DFT results

formula	symmetry	case	theory	remark	result	observed
Ca2LaSi6	P6/mmm	-	PET-OMat-S (machine-learned potential)	-	c11 78.36 GPa; c12 85.01 GPa; c13 33.47 GPa; c33 65.92 GPa; c44 37.61 GPa	-
Co9CuPd2	Immm	-	vdW-DF-cx	-	magnetic moment per atom 1.3 Bohr magnetons per atom	-
TiVZn4	F-43m	-	MACE-MPA-0 (machine-learned potential)	not the ground state	isotropic aggregate V_P 5.617 km/s; polycrystalline shear wave velocity 3.159 km/s; elastic Debye temperature θ_D 428.5 K	-
ScIrRhSi2	I-4m2	-	HSE06	-	calculated band gap 0.0 eV	-
4H-ZnS	P63mc	external pressure of 2.5 GPa	GLLB-SC	-	calculated lowest direct band-gap energy E_dir 3.767 eV	ZnS (4H, P63mc) at ambient pressure: band gap 3.85 eV
BaCuZnIn	R3m	-	r2SCAN	-	lowest Γ-point phonon frequency excluding acoustic modes (imaginary reported as negative) 50.07 1/cm	-
Sr2PtPd	Fm-3m	keeping the Ca2PtPd lattice	OFR2	-	electronic DOS in a window of about ±0.2 eV centered on the Fermi energy 0.139 states/eV per atom	-
PdIn	Pm-3m	-	TM	-	electronic DOS in a window of about ±0.2 eV centered on the Fermi energy 0.325 states/eV per atom; mean Fermi velocity ⟨v_F⟩ 10.56 10⁵ m/s	-
CsKBrI	R3m	-	r2SCAN	-	cell volume per atom 47 Å³/atom	-
PdNi2Ga	P4/mmm	-	mBEEF	-	enthalpy of formation -0.4 eV/atom	-
ZrHgSe2	R3m	-	PET-MAD-S 1.6 (machine-learned potential)	-	cell volume per atom 29 Å³/atom	-
Cu2InGaSe4	I-4	-	GAM	-	calculated band gap 0.0 eV	-
NiInSn	I4/mmm	-	HSE06	-	cell volume per atom 19 Å³/atom	-
Sr4PbTe5	I4/mmm	-	optB88-vdW	-	average electron effective mass 0.18 m0	-
MgP2	Pna21	-	PBEsol	-	polycrystalline shear wave velocity 3.210 km/s; elastic Debye temperature θ_D 377.5 K	-
CdAlSbTe	R3m	-	PBEsol+D3	doubtful: it includes the strain energy of another functional's geometry	enthalpy of formation -0.2 eV/atom	-
NaYSeTe	I212121	-1.6% biaxial strain in the (001) plane	PBEsol	doubtful: it relaxed to a cell whose proportions differ from the given one's by over 8%	lowest Γ-point phonon frequency excluding acoustic modes (imaginary reported as negative) 47.39 1/cm; one-third of the trace of the high-frequency dielectric tensor 6.063; direction-averaged n(0) 2.462	-
GaB2As2Sb	I-4m2	-	LDA	-	lowest Γ-point phonon frequency excluding acoustic modes (imaginary reported as negative) 86.56 1/cm	-
Ti2Ni2GeSi	R3m	keeping the Ti2Pt2GeSi lattice	HSE06	-	calculated lowest direct band-gap energy E_dir 1.340 eV	-
AgSn2	Fm-3m	-	HSEsol	without LO-TO splitting	top zone-centre optical mode 122 1/cm	-
Hf5TiS6	P-62m	(0001) biaxial strain, ε = +1%	PET-OMAD-S (machine-learned potential)	-	cell volume per atom 17 Å³/atom	-
HP-Bi2O3	P31c	(0001) biaxial strain, ε = +1.6%	PBEsol	without LO-TO splitting	top zone-centre optical mode 536 1/cm	-
epsilon-FeSi	P213	(001) biaxial strain, ε = +2%	HSE06	-	calculated lowest direct band-gap energy E_dir 1.497 eV; strain energy 13.06 meV atom⁻¹; average in-plane normal stress (+ tensile, − compressive) 9.766 GPa	unstrained FeSi (cubic FeSi (B20), P213): smallest direct gap 0.07 eV (single crystal, 7 K, spectroscopic ellipsometry)
HgCd4STe4	R3m	-	PBEsol	-	lowest Γ-point phonon frequency excluding acoustic modes (imaginary reported as negative) 17.94 1/cm	-